crystal; space group; lab value; functional; result
WC-type NbN; -; NbN (Fm-3m): plasma energy 10.6 eV (film, ellipsometry), plasma energy 7.17 eV (film, 295 K, Drude-Lorentz fit to published optical spectra); DFT-LDA; "average DOS within approximately ±0.2 eV of the Fermi level 0.131 states/eV per atom; directionally averaged bare plasma frequency 1.746 eV; intraband plasma energy for polarisation parallel to the basal plane 1.840 eV; directionally averaged resistivity–mean free path product 53.08 10⁻¹⁶ Ω m²; bulk resistivity × MFP, basal plane 48.50 10⁻¹⁶ Ω m²; ρλ figure of merit for c-axis transport 65.46 10⁻¹⁶ Ω m²"
BaPtF6; R-3m; -; DFT-LDA; bulk modulus B0 90 GPa